First-principles data

## VNpTlO6 (C2)
r2SCAN results
energy above hull: 15 meV/atom
cohesive energy: 5.61 eV/atom
density: 5.94 g/cm³
formation energy with spin-orbit coupling: -2.472 eV/atom

## Zn2NiCe (Cmcm)
r2SCAN results
quadrupole coupling size (Zn): 5.56 MHz
highest NQR line (Zn): 1.58 MHz

## TaRbFr2Te4 (I-42m)
r2SCAN+rVV10 results
field gradient Vzz (Ta): -0.098 ×10²¹ V/m²
field gradient's asymmetry (Ta): 0.00
quadrupole coupling size (Ta): 7.48 MHz
highest NQR line (Ta): 1.60 MHz
field gradient Vzz (Te): 3.23 ×10²¹ V/m²
field gradient's asymmetry (Te): 0.36

## AuBiAgSe3 (P2_1/m)
r2SCAN+rVV10 results
resistivity times mean free path along worst axis: 35.4 ×10⁻¹⁶ Ω m²

## Pd2La2Ca3 (C2/m)
r2SCAN results
net moment: 0.11 μB/atom

## InCo2FeC (P4/mmm)
r2SCAN results
resistivity times mean free path along worst axis: 14.8 ×10⁻¹⁶ Ω m²
spin polarisation of current: 56 %

## LiH7S4O16 (P1)
r2SCAN+rVV10 results
energy of formation: -1.35 eV/atom

## LuCaNaH6 (P-6)
r2SCAN results
hole mass (in the ab plane): 1.8 m_e
hole mass (along c): 1.7 m_e

## NiNbB (Cmcm)
r2SCAN results
volume: 11.1 Å³/atom
measured: volume 11.41 Å³/atom (diffraction)

## InCoLa3 (Pm-3m)
r2SCAN results
field gradient Vzz (La): 19.1 ×10²¹ V/m²
field gradient's asymmetry (La): 0.00
quadrupole coupling size (La): 95.3 MHz
highest NQR line (La): 20.4 MHz
field gradient Vzz (Co): 0.00 ×10²¹ V/m²
field gradient Vzz (In): 0.00 ×10²¹ V/m²

## CrCuBaTe3 (Cmcm)
HSE06 results
calculated band gap: 0.00 eV

## Ru3Ti2Ge (Cmmm)
HSE06 results
calculated band gap: 0.00 eV